Calculated properties

formula & space group & functional & result & measured \\
\hline
potassium sodium tin germanide (K₇NaSn₂Ge₆) & Pa3̄ & r2SCAN & heat of formation -0.28 eV atom⁻¹ & - \\
imiterite (Ag₂HgS₂) & - & r2SCAN & V/N 20.8 Å3/atom & volume 20.34 Å³/atom (diffraction) \\